Simulation summary

Q: What does r2SCAN+SOC give for Sn4SSe6Te (#156) (remark: doubtful: it includes the strain energy of another functional's geometry)?
A: The formation energy from the elements is -0.4 eV/atom.

Q: What does MS-PBEl give for Ba3HfSnO7 (I4mm) (remark: doubtful: it includes the strain energy of another functional's geometry)?
A: The formation energy from the elements is -2.8 eV/atom.

Task: estimate the DFT (r2SCAN) result for Ir9FeV2 (#123) (remark: not the ground state).
Answer: formation energy from the elements -0.4 eV/atom

Task: estimate the WC result for HgAuCsTe2 (#67) (remark: doubtful: it includes the strain energy of another functional's geometry).
Answer: formation energy from the elements -0.4 eV/atom

Q: What does hybrid DFT (HSE06) give for Be3Cd2Se5 (#119)?
A: The formation energy from the elements is -0.8 eV/atom.

Task: estimate the MACE-MPA-0 (machine-learned potential) result for CuTa2 (#69).
Answer: formation energy from the elements 0.1 eV/atom

Task: estimate the MACE-MPA-0 (machine-learned potential) result for MgNa2H4 (#139).
Answer: formation energy from the elements -0.3 eV/atom

Q: What does DFT (PBEsol) give for Ni3FeBa2P8 (#115)?
A: The formation energy from the elements is -0.7 eV/atom.

Task: estimate the DFT (r2SCAN) result for Co3BSn (#221).
Answer: formation energy from the elements 0.0 eV/atom

Q: What does AM05 give for Cu2NiSn (R3m) (remark: doubtful: it includes the strain energy of another functional's geometry)?
A: The formation energy from the elements is 0.0 eV/atom.
As measured, Cu2NiSn (alloy, Fm-3m) has a formation enthalpy of -56.39 kJ/mol, or -0.1461 eV/atom (298 K, tin solution drop calorimetry).

Q: What does DFT (r2SCAN) give for Ni3As2O8 (P-1) (remark: doubtful: the run may have ended in a false, metastable or unconverged electronic or spin state)?
A: The formation energy from the elements is -1.2 eV/atom.
Experimentally, Ni3As2O8 (phase not stated) has a formation enthalpy of -1849.3 kJ/mol (298.15 K).

Q: What does SCAN give for Al4Nb3 (#71) (remark: doubtful: it includes the strain energy of another functional's geometry)?
A: The formation energy from the elements is -0.3 eV/atom.